{"formula": "Mg36C", "sg": "P-3m1, trigonal", "case": "spin-unpolarized", "xc": "DFT-r2SCAN", "volume [A^3/atom]": 22.1}
{"formula": "SrZnAsF", "sg": "P4/nmm, tetragonal", "xc": "DFT-r2SCAN", "volume [A^3/atom]": 19.2}
{"formula": "SrPH", "sg": "R3m, rhombohedral", "xc": "DFT-HSE06", "volume [A^3/atom]": 20.9}
{"formula": "Zr15TaO32", "sg": "I222, orthorhombic", "xc": "DFT-r2SCAN", "volume [A^3/atom]": 11.3}
{"formula": "alpha-Cs2MoO4", "sg": "Pnma", "measured": "volume = 23.15 Å³/atom (diffraction)", "xc": "r2SCAN+rVV10", "volume [A^3/atom]": 22.3}
{"formula": "CuCd2AlSe4", "sg": "I-4, tetragonal", "xc": "r2SCAN+rVV10", "volume [A^3/atom]": 24.6}
{"formula": "SrBePF", "sg": "P4/nmm, tetragonal", "xc": "DFT-r2SCAN", "volume [A^3/atom]": 16.3}
{"formula": "La4CoIn", "sg": "C2/m, monoclinic", "xc": "DFT (LDA)", "volume [A^3/atom]": 27.2}
{"formula": "PrNiGe", "sg": "I41md, tetragonal", "xc": "DFT-r2SCAN", "volume [A^3/atom]": 20.5}
{"formula": "AuO", "sg": "C2/m, monoclinic", "xc": "r2SCAN+rVV10", "volume [A^3/atom]": 14.9}
{"formula": "Ca3Pd4Bi8", "sg": "Pbam, orthorhombic", "measured": "volume = 25.50 Å³/atom (diffraction)", "xc": "r2SCAN+rVV10", "volume [A^3/atom]": 25.7}
{"formula": "Al2SiS", "sg": "I-42d, tetragonal", "xc": "r2SCAN+rVV10", "volume [A^3/atom]": 21.5}